Computed values

compound; space group; system; measured; functional; mean atomic volume [Å³ per atom]
Ni2Pt3Fe5; P4/mmm; -; -; DFT-PBEsol; 12.5
NaLiMg2F6; Amm2; -; -; PET-OMat-S (machine-learned potential); 11.0
Ga3Fe; P42/mnm; under biaxial strain of +1% in the (001) plane; unstrained Ga3Fe (P42/mnm): volume 16.12 Å³/atom (diffraction); DFT-r2SCAN; 15.7
FeNi; Pm-3m; -; FeNi (P4/mmm): volume 11.49 Å³/atom (diffraction); DFT (LDA); 10.6
cubic ReO3; Pm-3m; -; volume 13.02 Å³/atom (diffraction); r2SCAN+SOC; 13.1
cuprite Cu2O; -; under biaxial strain of +0.75% in the (001) plane; unstrained Cu2O (Pn-3m): volume 12.97 Å³/atom (diffraction); DFT-PBEsol; 12.7
GeTe; Pnma; -; GeTe (Fm-3m): volume 27.27 Å³/atom (diffraction); DFT (LDA); 25.5
ZnCd4Se4Te; R3m; -; -; MACE-MPA-0+D3(BJ) (machine-learned potential); 28.8
CrInScO5; Cmc21; -; -; PBE+U; 13.1
CrWTa2N2; P4mm; -; -; DFT-PBEsol; 11.5
Zn4SSe2Te; P3m1; -; -; Stillinger-Weber (force field); 23.7
ZrGe2SiO8; Cmmm; -; -; PET-MAD-S 1.6+D3(BJ) (machine-learned potential); 9.7
InPt2YP; P4/nmm; -; -; DFT-PBE; 19.9
SnZnO3; C2/m; -; -; MACE-MPA-0 (machine-learned potential); 12.8
CuAu-I-type GaSb0.5As0.5; -; under biaxial strain of -1.6% in the (110) plane; -; DFT (LDA); 24.7
GaSc6N7; Immm; under biaxial strain of -0.5% in the (100) plane; -; DFT-PBEsol; 10.9